Task: estimate the r2SCAN result for a neutral Ni monovacancy (next to 4 Mo and 8 Pt) in MoPt$_{4}$Ni$_{3}$ [C2/m] (32-atom supercell) (remark: doubtful: the cells may be in different spin or electronic states, so their differences needn't come from the stated change).
Answer: spin polarisation near the Fermi level -38.66 % and net spin moment of the cell 9.669 μB

Q: What does HSE06 give for a neutral Cu monovacancy (next to 2 Ag, 6 Co and 4 Cu) in Co$_{3}$Ag$_{2}$Cu$_{3}$ [Cm] (24-atom supercell) (remark: doubtful: the cells may be in different spin or electronic states, so their differences needn't come from the stated change)?
A: The spin polarisation near the Fermi level is -21.39 %, the net spin moment of the cell is 17.63 μB and the largest spin moment on one atom is 2.047 μB.

Q: What does r2SCAN+D3(BJ) give for a 2D form of ZrVSnSe$_{6}$ [Cm] (2-layer) (remark: doubtful)?
A: The spin polarisation near the Fermi level is 67.62 %.

Task: estimate the BEEF-vdW result for a (001)-oriented Co$_{2}$Ni surface [I4$_{1}$/amd] (10.3-Å-thick slab) (remark: doubtful).
Answer: spin polarisation near the Fermi level -80.85 %

Task: estimate the r2SCAN result for a (100)-oriented HoRh$_{2}$B$_{2}$C surface [I4/mmm] (3.7-Å-thick slab) (remark: not the ground state).
Answer: spin polarisation near the Fermi level -43.54 % and largest spin moment on one atom 3.784 μB

Q: What does PBEsol give for a (010) slab of FePd$_{5}$ (thickness ≈ 11 Å, Pt substituted for the outermost Pd)?
A: The spin polarisation near the Fermi level is -20.68 % and the largest spin moment on one atom is 3.325 μB.

Task: estimate the r2SCAN+rVV10 result for MnV$_{2}$O$_{4}$ [I4$_{1}$/amd] (remark: not the ground state).
Answer: spin polarisation near the Fermi level 98.95 % and largest spin moment on one atom 4.137 μB
Experiment gives MnV2O4 (Fd-3m) an ordered moment of 4.2 μB (for Mn, roughly, at 5 K, by neutron diffraction, on a powder).

Q: What does PBEsol give for a (110)-oriented IrCo$_{2}$Al surface [P4/mmm] (7.4-Å-thick slab)?
A: The spin polarisation near the Fermi level is -14.40 % and the largest spin moment on one atom is 0.658 μB.